First-principles data

Al₆BaRh [P4/mmm, tetragonal] / r²SCAN / lattice parameter along the a axis: 4.368 Å / lattice parameter c: 8.591 Å
Ca₃OSi [Imma, orthorhombic], S(O) defect, x_S = 8.33% / HSE06 / lattice parameter along the a axis: 6.698 Å / b lattice parameter: 9.486 Å / lattice parameter c: 6.744 Å / mean distance between the dopant and its 6 nearest neighbours: 2.581 Å / change in average atomic volume: 2.888 %
CuSc₂Si₃ [Fmmm, orthorhombic], Zn(Cu) defect, on 1 of 6 sublattice sites / r²SCAN / lattice parameter along the a axis: 7.462 Å / b lattice parameter: 7.826 Å / lattice parameter c: 13.55 Å / mean distance between the dopant and its 3 nearest neighbours: 2.268 Å / change in average atomic volume: 0.352 %
PdS₆Ta₂ [C2/m, monoclinic], Ir(Ta) defect, on 1 of 6 sublattice sites / r2SCAN+D3(BJ) / lattice parameter along the a axis: 11.81 Å / b lattice parameter: 3.251 Å / lattice parameter c: 9.889 Å / mean distance between the dopant and its 7 nearest neighbours: 2.437 Å / change in average atomic volume: -1.029 %
La₄Pt₃Zn [Pmm2, orthorhombic] / r²SCAN / lattice parameter along the a axis: 4.013 Å / b lattice parameter: 4.595 Å / lattice parameter c: 11.22 Å
Al₅As₄GaSb₂ [P3m1, trigonal], Zn(Al) defect (site 2 of 5), on 1 of 20 sublattice sites / r²SCAN / lattice parameter along the a axis: 4.107 Å / lattice parameter c: 20.47 Å / mean distance between the dopant and its 4 nearest neighbours: 2.480 Å / change in average atomic volume: -0.299 %
Pt₃Zr₅ [P6₃/mcm, hexagonal], Mo(Zr) defect (8-fold site), on 1 of 20 sublattice sites / r²SCAN / lattice parameter along the a axis: 8.263 Å / lattice parameter c: 5.332 Å / mean distance between the dopant and its 8 nearest neighbours: 2.797 Å / change in average atomic volume: -0.976 %
Cu2SnS3 [Cc], Pb substituting for Cu (site 2 of 2), 1 in 12 / r²SCAN / lattice parameter along the a axis: 6.686 Å / b lattice parameter: 11.62 Å / lattice parameter c: 6.861 Å / mean distance between the dopant and its 4 nearest neighbours: 2.798 Å / change in average atomic volume: 4.130 %
Mg₆TiY [P4/mmm, tetragonal] / r²SCAN / lattice parameter along the a axis: 6.528 Å / lattice parameter c: 4.337 Å
CuRh2O4 [I41/amd] / r²SCAN / lattice parameter along the a axis: 6.016 Å / lattice parameter c: 8.503 Å; vs experiment: a = 6.176, c = 7.901 Å (295 K, diffraction)
AgCaSr [C2/m, monoclinic] / PBEsol / lattice parameter along the a axis: 12.78 Å / b lattice parameter: 4.359 Å / lattice parameter c: 8.799 Å / crystal density: 3.885 g/cm3 / average distance from each atom to its closest neighbor: 3.100 Å / conventional unit-cell parameter β: 124.8 deg
TiMo4S8Se2, sheet / r²SCAN / lattice parameter along the a axis: 3.233 Å / b lattice parameter: 14.19 Å / separation of the outermost nuclei along the surface normal: 3.304 Å
Al₈CaMn₄ [I4/mmm, tetragonal], Ni(Mn) defect, x_Ni = 25% / r²SCAN / lattice parameter along the a axis: 8.834 Å / lattice parameter c: 5.163 Å
AsRu₅Ta₂ [Pbam, orthorhombic] / r²SCAN / lattice parameter along the a axis: 5.423 Å / b lattice parameter: 10.62 Å / lattice parameter c: 4.040 Å / crystal density: 13.45 g/cm3 / average distance from each atom to its closest neighbor: 2.609 Å / minimum nearest-neighbour distance: 2.505 Å
zircon-type lutetium orthovanadate [No. 141], Sb substitutional on Lu, 1-in-6 replacement / r²SCAN / lattice parameter along the a axis: 7.033 Å / lattice parameter c: 6.242 Å / mean distance between the dopant and its 8 nearest neighbours: 2.358 Å / change in average atomic volume: 0.909 %
wurtzite MgTe [P6₃mc, hexagonal], Be(Mg) defect, x_Be = 4.17% / HSE06 / lattice parameter along the a axis: 4.546 Å / lattice parameter c: 7.403 Å / mean distance between the dopant and its 4 nearest neighbours: 2.502 Å / change in average atomic volume: -1.654 %
In6GaAs5Sb2 [Cm], Al substituting for In (site 1 of 6), 1 in 18 / r²SCAN / lattice parameter along the a axis: 7.543 Å / b lattice parameter: 4.355 Å / lattice parameter c: 25.08 Å / mean distance between the dopant and its 4 nearest neighbours: 2.584 Å / change in average atomic volume: -0.983 %
D022 InPd₃ / r²SCAN / lattice parameter along the a axis: 4.132 Å / lattice parameter c: 7.490 Å; vs experiment: a = 4.1, c = 7.476 Å
Hg₄Mg₂Se₃Te₃ [P1, triclinic] / r²SCAN / lattice parameter along the a axis: 4.498 Å / b lattice parameter: 8.954 Å / lattice parameter c: 9.890 Å
BaPtN [P42/mmc] / r²SCAN / lattice parameter along the a axis: 3.858 Å / lattice parameter c: 8.471 Å
kyanite (Al2SiO5), Bi substituting for Al (site 4 of 4), 1 in 8 / HSE06 / lattice parameter along the a axis: 5.763 Å / b lattice parameter: 7.290 Å / lattice parameter c: 8.171 Å / mean distance between the dopant and its 6 nearest neighbours: 2.266 Å / change in average atomic volume: 9.342 %
KGa3 [F222] / r²SCAN / lattice parameter along the a axis: 8.796 Å / b lattice parameter: 8.841 Å / lattice parameter c: 14.72 Å
AuO₃Sc [Cmmm, orthorhombic], Co(Au) defect (site 2 of 2), on 1 of 6 sublattice sites / r²SCAN / lattice parameter along the a axis: 8.017 Å / b lattice parameter: 9.941 Å / lattice parameter c: 3.151 Å / mean distance between the dopant and its 4 nearest neighbours: 1.832 Å / change in average atomic volume: -2.325 %
CaNi4Ga8 [C2/m], Cd substituting for Ga (site 3 of 4), 1 in 16 / r²SCAN / lattice parameter along the a axis: 9.940 Å / b lattice parameter: 8.619 Å / lattice parameter c: 5.135 Å / mean distance between the dopant and its 10 nearest neighbours: 2.711 Å / change in average atomic volume: 1.860 %